According to LDA, In2SbP (P-4m2) has a volume of 29.0 Å³/atom.
According to PBEsol, alpha-ZnP2 (P43212) has a volume of 19.3 Å³/atom. Experimentally, ZnP2 (P43212) has a volume of 19.99 Å³/atom (diffraction).
At the PBE+D3(BJ) level, ordered Na0.5Li0.5Cl (P4/mmm) shows a volume of 19.1 Å³/atom.
According to PBE, MgZn2O3 (Ama2) has a volume of 15.0 Å³/atom.